Computed values

According to HSE06, SnAg$_{2}$BaS$_{2}$Se$_{2}$ in C2 ((001)-plane biaxial strain: +2%, cell clamped out of plane) has a lowest optical phonon at the zone centre (negative if imaginary) of 30.44 cm⁻¹.
At the r²SCAN level, chalcopyrite copper gallium sulfide (remark: without LO-TO splitting) shows a highest zone-center phonon of 361 cm⁻¹. In experiments on it, the highest zone-centre phonon is 372 cm⁻¹ (chalcopyrite, Raman spectroscopy).